DFT results

Formula & Symmetry & Case & Functional & Remark & Result & expt. \\
\hline
β-CoGa & - & - & optB88-vdW & without LO-TO splitting & highest-frequency Γ mode without LO–TO splitting 224 cm^-1 & - \\
half-Heusler lithium zinc arsenide & - & uniaxial strain ε = +1% along [110] & PBEsol on HSE06 bands+SOC & - & isotropic average of the electron mobility at room temperature 1225 cm² V⁻¹ s⁻¹; longitudinal electron mobility (parallel to stress, 300 K) 1248 cm² V⁻¹ s⁻¹; μn (⊥ stress, avg., 300 K) 1213 cm² V⁻¹ s⁻¹; μh (300 K, directional average) 206.7 cm² V⁻¹ s⁻¹; μh along the stress axis at room temperature 154.7 cm² V⁻¹ s⁻¹; μp (⊥ stress, avg., 300 K) 232.7 cm² V⁻¹ s⁻¹ & LiZnAs (F-43m): hole mobility = 30 cm²/(V s) (1e+17 carriers per cm³, 295 K, Hall mobility, Hall effect); unstrained LiZnAs (F-43m): electron mobility = 4.8 cm²/(V s) \\
TiVMo6 & P4/mmm & - & HSE06 hybrid DFT & - & computed energy band gap 0.00 eV & - \\
PdIn & Pm-3m & - & TM & - & volume per atom 17.2 Å³ per atom & - \\
HfS10Sn4 & C2/m & - & rMS-RPBEl & - & computed energy band gap 1.15 eV & - \\
LaRu2SiAs & I4mm & at 6 GPa & r2SCAN meta-GGA & - & volume per atom 17.4 Å³ per atom & - \\
Cd4HgSeTe4 & R3m & - & HSE12s & - & computed energy band gap 0.84 eV & - \\
L21 InNi2Ti & - & - & SOGGA & - & volume per atom 13.6 Å³ per atom & - \\